DFT results

r2SCAN meta-GGA run on CrW₂ (space group C2/m, #12), with the lattice vectors of VW₂ finished: lowest ω_opt(Γ) (< 0 if imaginary) = 118.2 cm-1
GGA-PBEsol run on Ti3Ir2Si3 (space group P-62m) finished: elastic stiffness coefficient c33 = 306.6 GPa, elastic stiffness coefficient c44 = 92.12 GPa, νH = 0.290, longitudinal sound speed in the polycrystalline material = 5.881 km s⁻¹, vt (polycrystal) = 3.197 km s⁻¹, Debye temperature (elastic) = 430.8 K
HSE06 hybrid DFT run on LaSbO₄ (space group I4₁/a, #88) (remark: without LO-TO splitting) finished: maximum zone-center phonon frequency (no LO-TO splitting) = 756 cm-1
MACE-MPA-0+D3(BJ) (machine-learned potential) run on ZrSe₂I₂ (space group C2/m, #12) finished: formation enthalpy = -1.11 eV/atom
r2SCAN+D3(BJ) run on SrAgAsO₄ (space group Cmcm, #63) (remark: without LO-TO splitting) finished: maximum zone-center phonon frequency (no LO-TO splitting) = 841 cm-1
r2SCAN meta-GGA run on LiCd2GaS4 (space group I-42m), -1.5% biaxial strain in the (001) plane (remark: without LO-TO splitting) finished: maximum zone-center phonon frequency (no LO-TO splitting) = 351 cm-1
r2SCAN+rVV10 run on TiTe₃ (space group P2₁/m, #11), at p = 4 GPa finished: calculated energy gap = 0.00 eV
TASK run on Cu₃UO₄ (space group I4/mmm, #139) (remark: doubtful) finished: electronic DOS in a window of about ±0.2 eV centered on the Fermi energy = 0.149 states/eV per atom, degree of spin polarisation around EF = 72.07 %
HSE06 hybrid DFT run on LaAl₂SiSn (space group P3m1, #156) finished: lowest ω_opt(Γ) (< 0 if imaginary) = 89.26 cm-1
HSE06 hybrid DFT run on VPt3 (space group Pm-3m) finished: volume = 14.9 Å³/atom; vs expt.: volume = 14.59 Å³/atom (diffraction)
HISS run on Ti₃Zn (space group Pm-3n, #223) finished: lowest ω_opt(Γ) (< 0 if imaginary) = 128.9 cm-1
HSE03 run on SrFe2S4 (space group I4/m) finished: K0 = 19 GPa
r2SCAN meta-GGA run on LaCuGa₂Al₄ (space group P4/mmm, #123) finished: volume = 18.5 Å³/atom
GGA-PBEsol run on SrYAuSe3 (space group Cmcm) finished: hole effective mass (harmonic mean over directions) = 0.311 mₑ, G_VRH = 17.46 GPa, Young's modulus (Voigt–Reuss–Hill average) = 47.20 GPa, frequency of the highest optical mode at Γ in the computed cell = 189.5 cm-1, νH = 0.352, longitudinal sound speed in the polycrystalline material = 3.322 km s⁻¹
HSE06 hybrid DFT run on WO₃ (space group Pbcn, #60), at p = 3 GPa (remark: doubtful: two programs disagree under PBEsol) finished: calculated minimum direct band gap = 2.882 eV; vs expt.: WO3 (P21/c) at ambient pressure: smallest direct gap = 3.5 eV (direct optical gap, photoelectrochemical)
GGA-PBEsol run on ScGe2NbO8 (space group I-4m2) (remark: without LO-TO splitting) finished: maximum zone-center phonon frequency (no LO-TO splitting) = 897 cm-1